Compound, Symmetry, Case, Method, Remark, Result, experiment
Mg3Ag2Al7, R-3m, "neutral Al-on-Ag antisite, simulation box of 48 atoms", r²SCAN, -, largest shift of a host atom 0.418 Å, -
Ba4Sc3O10, I4/mmm, -, MS-PBEl, -, density of states within about 0.4 eV of the Fermi level 0.965 states/eV per atom, -
TaNO, C2/m, -, r²SCAN-L, -, theoretical widest gap near the Fermi level 2.440 eV; theoretical gap between filled and empty levels 2.440 eV, "optical gap 2.15 eV (roughly, at an unstated temperature)"
Pt5NiAs, Pmmm, -, HISS, "doubtful: the run may have ended in a false, metastable or unconverged electronic or spin state", density of states within about 0.4 eV of the Fermi level 0.325 states/eV per atom; largest spin moment on one atom 1.657 μB, -
SrBi2O4, R-3m, "sheet, 1 layer", rVV10, -, cleavage energy 0.38 J/m2, -
Ca2ScSbO6, P21/c, "(010) surface, 8.5 Å film", r²SCAN+D3(BJ)-ATM, -, electron affinity 3.60 eV, -
Hg2Zn3Te5, I-4m2, -, PBEsol, -, lattice constant a 4.408 Å; lattice constant c 31.39 Å; density 6.728 g/cm³; mean distance to the nearest neighbour 2.690 Å; shortest distance between two atoms 2.641 Å, -
MgHg4STe4(100) surface, I-4m2, 9.1 Å thick film, SG4, doubtful: it includes the strain energy of another functional's geometry, surface energy 0.16 J/m2, -
Sn3Ge11, R3m, "In atom occupying a Sn lattice site (site 2 of 3), 1/9 substitution", HSE06, -, density of states within about 0.4 eV of the Fermi level 0.085 states/eV per atom, -
SrPt2ZnIn, I-4m2, "Cu substituting for Zn, 1 in 5", PBEsol, -, density of states within about 0.4 eV of the Fermi level 0.427 states/eV per atom, -
Cd4HgSeTe4, I-4, "P atom occupying a Te lattice site, 1/12 substitution", PET-OMAD-S (machine-learned potential), -, substitution energy 1.02 eV, -
silicon-III, -, "substitutional Na, 1/64 substitution", r²SCAN+rVV10, doubtful, substitution energy 2.28 eV, -
HfNb2Zr3GeSi2, Amm2, -, MN15-L, -, density of states within about 0.4 eV of the Fermi level 0.470 states/eV per atom, -
YGeS(100) surface, P4/nmm, 11.2 Å thick film, LDA, -, theoretical band gap 0.00 eV, -
MgTaIrZn(110) surface, F-43m, 8.9 Å thick film, r²SCAN, -, theoretical band gap 0.00 eV, -
HfTi7N8, C2/m, "Zr substituting for Ti (site 4 of 4), 1 in 21", HSE06, "doubtful: the cells may differ in a second way, such as a distortion that only some of them made, so their differences needn't come from the stated change", density of states within about 0.4 eV of the Fermi level 0.289 states/eV per atom, -
PdSe6I2, P-1, "sheet, 2 layers", EV93, -, electron affinity 4.13 eV, -
Li2TlMnBr6, P-1, -, PBEsol, -, net magnetic moment 0.40 μB/atom, -
LiLuSTe, P3m1, -, PBEsol, -, hole mass (harmonic mean over directions) 0.322 m_e; shear modulus (Hill average) 15.45 GPa; Young's modulus (Hill average) 41.39 GPa; elastic constant C11 86.14 GPa; elastic constant C12 28.53 GPa, -
CuCNS, P63mc, "Ca substituting for Cu, 1 in 8", r²SCAN, -, lattice constant a 3.839 Å; lattice constant c 11.15 Å; mean distance from the doped site to its nearest neighbour 2.217 Å; change in volume per atom 4.938 %, -
Ti3Bi, C2, -, HSE06, -, density of states within about 0.4 eV of the Fermi level 0.614 states/eV per atom, -
zinc telluride(110) surface, -, 4.3 Å thick film, LAK, -, electron affinity 2.80 eV, "ZnTe (cubic, F-43m): electron affinity 3.53 eV (298 K)"
CuAgBiO3, Pc, -, AM05, doubtful: it includes the strain energy of another functional's geometry, energy of mixing from Ag2BiO3 and Cu2BiO3 in the Pc structure 19.70 meV/atom, -
K2TlCl3(001) surface, Immm, 20.0 Å thick film, r²SCAN+D3(BJ)-ATM, -, ionization energy 5.13 eV, -
BaCeN2, P63/mmc, "neutral Ce vacancy, 32-atom cell, from the pure elements", r²SCAN, doubtful: it includes the strain energy of another functional's geometry, formation energy 10.17 eV, -
Mg3Y3Ir2Zn, P31m, "neutral Zn self-interstitial, simulation box of 27 atoms", HSE06, -, density of states within about 0.4 eV of the Fermi level 0.516 states/eV per atom, -
MgZr2Pt2, P4/mbm, "neutral Pt-on-Zr antisite, simulation box of 30 atoms", r²SCAN+SOC, -, density of states within about 0.4 eV of the Fermi level 0.611 states/eV per atom, -
InGa2TeSe2, P1, "I atom occupying a Se lattice site (site 4 of 4), 1/12 substitution", r²SCAN+D3(BJ), -, lattice constant a 3.982 Å; lattice constant b 8.741 Å; lattice constant c 10.54 Å; mean distance from the doped site to its 3 nearest neighbours 2.900 Å; change in volume per atom 2.266 %, -
Na4CdAs2, R-3m, "neutral Na vacancy (9-fold site), simulation box of 28 atoms", HSE06, "doubtful: differences from other cells or methods may come from unequal k-meshes, smearings or other settings", theoretical widest gap near the Fermi level 0.753 eV; net spin moment of the cell 1 μB; largest spin moment on one atom 0.131 μB, -
Ti2V4Co5Ir, Imm2, -, SOGGA, -, density of states within about 0.4 eV of the Fermi level 1.093 states/eV per atom; spin polarisation near the Fermi level 37.00 %; largest spin moment on one atom 1.218 μB, -
TaTiCo6, Pmm2, -, PBEsol, -, formation energy -0.21 eV/atom, -
y-yttrium disilicate, -, "Ti atom occupying an Y lattice site, 1/8 substitution", PET-OMat-S (machine-learned potential), -, substitution energy 3.37 eV, -